Compound & Symmetry & System & experimental value & Functional & Remark & Cell volume per atom [A^3/atom] \\
\hline
CaCdZn$_{2}$Te$_{4}$ & R3m, #160 & - & - & DFT (LDA) & - & 31.9 \\
CaMgPH & R-3m & - & - & DFT-r2SCAN & - & 18.5 \\
MgCdZn$_{2}$O$_{4}$ & R3m, #160 & - & - & DFT-PBEsol & - & 12.8 \\
Mg$_{3}$HgTe$_{4}$ & P$\bar{4}$3m, #215 & - & - & DFT-r2SCAN & - & 34.2 \\
α-SnS & Pnma, #62 & -3% biaxial strain in the (001) plane & unstrained SnS (Pnma): volume = 24.19 Å³/atom (diffraction) & DFT-PBEsol & - & 23.2 \\
spinel MgSc$_{2}$Se$_{4}$ & - & - & - & r2SCAN0 & - & 24.7 \\
BeZn5S3Te3 & P3m1 & - & - & PET-OMAD-S (machine-learned potential) & - & 22.5 \\
Mn$_{2}$Sb & P4/nmm, #129 & - & volume = 18.17 Å³/atom (diffraction) & DFT-HSE06 & not the ground state; doubtful & 20.8 \\
delafossite CuInO$_{2}$ & R$\bar{3}$m, #166 & -0.5% uniaxial strain along [0001] & unstrained CuInO2 (R-3m): volume = 13.60 Å³/atom (diffraction) & DFT-PBEsol & - & 13.5 \\
InGaSb$_{2}$ & R3m, #160 & - & - & DFT-r2SCAN & - & 32.0 \\
TaNbCr4 & F-43m & - & - & DFT (LDA) & - & 13.1 \\
ZrWV$_{2}$ & Fm$\bar{3}$m, #225 & - & - & MS0 & - & 15.8 \\
PdSn2 & Fm-3m & - & PdSn2 (I41/acd): volume = 21.37 Å³/atom (diffraction) & r2SCAN+rVV10 & - & 22.4 \\
Al$_{2}$AsSb & P3m1, #156 & -1.2% biaxial strain in the (10-10) plane & - & DFT-PBEsol & - & 25.6 \\
Al$_{4}$AsSb$_{3}$ & I$\bar{4}$2m, #121 & - & - & DFT-r2SCAN & - & 27.7 \\
Nb$_{3}$VAu$_{2}$ & P1, #1 & - & - & DFT-r2SCAN & - & 17.1 \\
wurtzite BeTe & - & at 1 GPa & - & GFN1-xTB (tight binding) & - & 21.2 \\
L12 Ni$_{3}$Si & - & - & - & OFR2 & - & 10.4 \\
Ba$_{2}$La$_{2}$Ag$_{2}$SeS$_{5}$ & Cm, #8 & - & - & DFT-PBEsol & - & 25.9 \\
VRu & P4/mmm, #123 & - & volume = 13.55 Å³/atom (diffraction) & DFT-r2SCAN & - & 13.3 \\
Ba$_{2}$RuZnO$_{6}$ & Fm$\bar{3}$m, #225 & -2% uniaxial strain along [111] & - & DFT-PBEsol & not the ground state & 12.7 \\
MoGeO$_{2}$ & R$\bar{3}$m, #166 & - & - & DFT-PBEsol & - & 11.7 \\
IrAgSn4 & P4/mmm & - & - & HISS & - & 23.0 \\
MnP-type NiGe & - & - & volume = 13.40 Å³/atom (diffraction) & OFR2 & - & 13.2 \\
BeMg4SSe4 & R3m & - & - & DFT-PBEsol & - & 23.5 \\
Ag$_{3}$AlGa$_{2}$O$_{6}$ & C2/m, #12 & - & - & DFT-PBEsol & - & 11.6 \\
CdZr$_{3}$N$_{4}$ & I4/mmm, #139 & - & - & MACE-MPA-0 (machine-learned potential) & - & 12.4 \\
TlGaS2 & I4/mcm & - & - & PET-OMAD-S (machine-learned potential) & - & 24.4 \\
CdYAl & P6$_{3}$/mmc, #194 & - & - & HSEsol+SOC & - & 22.3 \\
Ag$_{3}$PO$_{4}$ & P$\bar{3}$m1, #164 & - & Ag3PO4 (P-43n): volume = 13.68 Å³/atom (diffraction) & PET-OMAD-S (machine-learned potential) & - & 13.5 \\
LiI & P$\bar{3}$m1, #164 & +0.5% uniaxial strain along [1-100] & unstrained LiI (Fm-3m): volume = 27.00 Å³/atom (diffraction) & HSE06+D3 & - & 32.5 \\
GaBr$_{2}$I & P6$_{3}$/mmc, #194 & - & - & HISS & - & 42.9 \\